Computed values

DFT-PBEsol predicts that In2Al2BAs4P (space group Cm) has a mean atomic volume of 22.1 Å³ per atom. DFT-r2SCAN predicts that Be3Zn3Si5GeAs12 (space group P1) has a mean atomic volume of 20.4 Å³ per atom. DFT-r2SCAN gives Mo2Si (space group P-31m) a mean atomic volume of 17.6 Å³ per atom. HISS gives GdYSc2O6 (space group Pmn21) a mean atomic volume of 12.3 Å³ per atom. DFT-r2SCAN predicts that NbCuSn (space group Pnma) has a mean atomic volume of 17.1 Å³ per atom. DFT-HSE06 predicts that Tl2Se5 (space group C2/m) has a mean atomic volume of 29.0 Å³ per atom. DFT-HSE06 gives TiVO4 (space group P2_1/m) a mean atomic volume of 15.9 Å³ per atom. DFT-r2SCAN gives CsMgKTe2 (space group C2/m) a mean atomic volume of 43.5 Å³ per atom. DFT-PBEsol gives ZrMn6AlIn4Sn (space group P-6m2) a mean atomic volume of 16.3 Å³ per atom. PET-OMAD-S (machine-learned potential) gives Hf3ZrSe8 (space group P1) a mean atomic volume of 22.2 Å³ per atom. DFT-r2SCAN gives SrCuSb (space group P6_3/mmc) a mean atomic volume of 26.1 Å³ per atom. DFT-PBEsol predicts that K2NaIrH6 (space group Fm-3m) has a mean atomic volume of 12.8 Å³ per atom. DFT-r2SCAN gives φ-AgIn2 (space group I4/mcm) a mean atomic volume of 22.4 Å³ per atom. Experimentally, AgIn2 (I4/mcm) has a volume of 22.17 Å³/atom (diffraction). DFT-PBEsol gives InAl2GaP2Sb2 (space group P1) a mean atomic volume of 25.5 Å³ per atom. DFT-PBEsol gives Ti6Al2PN (space group C2/m) a mean atomic volume of 15.0 Å³ per atom. DFT-PBEsol gives Y5TeSe5 (space group C2/m) a mean atomic volume of 25.9 Å³ per atom.